Formula, Symmetry, System, expt., Functional, Remark, Result
PtTiSTe₃, -, 2D slab, -, r2SCAN+rVV10, -, density of states within about 0.2 eV of the Fermi level 0.202 states/eV per atom
wurtzite CuCl, -, +0.8% uniaxial strain along [1-100], unstrained CuCl (F-43m): electron mass = 0.5 m_e (quoted handbook value), RPBE, -, mean electron effective mass 0.25 m_e
Sc₂AlN₃, P-3m1, -, -, DFT-PBEsol, -, density 4.311 g/cm³; mean distance to the nearest neighbour 2.153 Å; lattice constant a 3.075 Å; lattice constant c 7.475 Å; mean distance from the Al site to its 6 nearest neighbours 2.103 Å
RuSi, P6₃/mmc, started as NiAs type, -, rSCAN, doubtful: it includes the strain energy of another functional's geometry, energy relative to the P213 structure 248.8 meV/atom